indium bismuth selenide (In₂BiSe) [Fddd] by r2SCAN → atomic volume 27.9 A^3/atom
Sb₂Te₃ [P3̄m1] by PET-OMAD-S+D3(BJ) (machine-learned potential) → atomic volume 30.1 A^3/atom [expt.: Sb2Te3 (R-3m): volume = 31.97 Å³/atom (302 K, diffraction)]